Task: estimate the SevenNet-l3i5 (machine-learned potential) result for PtPdNi2 (C2/m) (+1% uniaxial strain along [100]).
Answer: average volume per atom 13.6 Å3/atom

Task: estimate the RPBE result for tetragonal NiS (nickel sulfide) (P4_2/m, No. 84).
Answer: average volume per atom 15.0 Å3/atom
Experiment gives NiS (R3m) a volume of 14.02 Å³/atom (diffraction).

Task: estimate the PBE result for hexagonal BaZrS3 (barium zirconium sulfide) (P6_3/mmc, No. 194).
Answer: average volume per atom 25.9 Å3/atom

Task: estimate the r²SCAN+D3(BJ) result for hexagonal PtSSe (P6_3mc, No. 186) (under 1 GPa pressure).
Answer: average volume per atom 19.1 Å3/atom

Q: What does PET-OMat-S (machine-learned potential) give for rhombohedral Fe3In2 intermetallic (R-3m, No. 166)?
A: The average volume per atom is 16.1 Å3/atom.

Task: estimate the PBE result for rhombohedral Pb4SeTe3 (R-3m, No. 166) (+3% uniaxial strain parallel to [11-20]).
Answer: average volume per atom 34.3 Å3/atom

Q: What does LDA give for monoclinic TaSnSe4 (tantalum tin selenide) (P2/m, No. 10)?
A: The average volume per atom is 23.6 Å3/atom.

Task: estimate the PBE result for rhombohedral Os2AuZn4Ga intermetallic (R-3m, No. 166).
Answer: average volume per atom 14.6 Å3/atom

Task: estimate the r2SCAN result for orthorhombic Sn4Ge2HfSiO16 (Fmmm, No. 69).
Answer: average volume per atom 10.9 Å3/atom

Q: What does MEAM (force field) give for monoclinic MnFe3 intermetallic (C2/m, No. 12) (biaxially strained by +2% in the (001) plane)?
A: The average volume per atom is 12.1 Å3/atom.

Task: estimate the LDA result for monoclinic In2GaSe3 (indium gallium selenide) (C2/m, No. 12) (biaxially strained by -1.5% in the (001) plane).
Answer: average volume per atom 24.4 Å3/atom

Task: estimate the PBE+D3(BJ) result for 1T-TiSe2 (P-3m1, No. 164) (under 4 GPa pressure).
Answer: average volume per atom 19.1 Å3/atom
Measurements on TiSe2 (P-3m1) at ambient pressure find a volume of 21.60 Å³/atom (diffraction).

Task: estimate the PBE result for rhombohedral SnZn2GeO6 (R3, No. 146) (biaxially strained by -1% in the (0001) plane).
Answer: average volume per atom 10.9 Å3/atom

Q: What does revPBE+D3 give for rutile GeO2 (P42/mnm) (+2% biaxial strain in the (001) plane)?
A: The average volume per atom is 10.2 Å3/atom.
Experiment gives unstrained GeO2 (P42/mnm) a volume of 9.22 Å³/atom (diffraction).

Q: What does LDA give for CuSbF4 (Cmmm) (at 12 GPa)?
A: The average volume per atom is 12.6 Å3/atom.

Q: What does PBE+rVV10L give for CuAu-I-type PtMn?
A: The average volume per atom is 14.4 Å3/atom.
In experiments on PtMn (P4/mmm), the volume is 13.79 Å³/atom (diffraction).

Task: estimate the PBEsol result for HfWO5 (Pm) (-2% biaxial strain in the (001) plane).
Answer: average volume per atom 13.2 Å3/atom

Q: What does PW91 give for rhombohedral V3InO6 (vanadium indium oxide) (R3, No. 146)?
A: The average volume per atom is 22.5 Å3/atom.

Q: What does MACE-MPA-0+D3(BJ) (machine-learned potential) give for cubic Hf3TiO8 (hafnium titanium oxide) (P-43m, No. 215)?
A: The average volume per atom is 10.7 Å3/atom.

Q: What does PBE give for B2 MoW?
A: The average volume per atom is 16.0 Å3/atom.

Q: What does BLYP give for MgAg2SiS4 (I-4) (+4.5% biaxial strain in the (001) plane)?
A: The average volume per atom is 24.1 Å3/atom.

Q: What does PBE give for tetragonal Zr3TiN4 (zirconium titanium nitride) (P4/mmm, No. 123)?
A: The average volume per atom is 11.6 Å3/atom.

Q: What does PBEsol give for trigonal Mg2ZnO3 (magnesium zinc oxide) (P-3m1, No. 164) (-1.5% uniaxial strain parallel to [0001])?
A: The average volume per atom is 9.4 Å3/atom.

Task: estimate the PBEsol result for orthorhombic PdNiSi2 (palladium nickel silicide) (Pmn2_1, No. 31).
Answer: average volume per atom 13.2 Å3/atom